C14 HfOs2: theory against experiment

### Lattice constant a
| source | value | notes |
|---|---|---|
| r²SCAN | 5.173 Å | calculated |
| GGA-PBE | 5.209 Å | calculated |
| expt. | 5.184 Å | C14 |
| expt. | 5.189 Å | polycrystal, powder X-ray diffraction |

### Band gap
| source | value | notes |
|---|---|---|
| revTPSS | 0.00 eV | calculated |
| GGA-PBE | 0.00 eV | calculated |
| HSE | 0.00 eV | calculated |
| GGA-PBEsol | 0.00 eV | calculated |
| PBE+rVV10L | 0.00 eV | calculated |
| DFT-LDA | 0.00 eV | calculated |
| r²SCAN+rVV10 | 0.00 eV | calculated |
| r²SCAN | 0.00 eV | calculated |
| expt. | 0 eV | C14, a metal, no gap |

### Lattice constant c
| source | value | notes |
|---|---|---|
| r²SCAN | 8.533 Å | calculated |
| GGA-PBE | 8.569 Å | calculated |
| expt. | 8.492 Å | MgZn2 type (C14) |
| expt. | 8.468 Å | C14 |

### Debye temperature
| source | value | notes |
|---|---|---|
| r²SCAN | 300 K | calculated |
| expt. | 318 K | polycrystal, calorimetric, low-temperature heat capacity |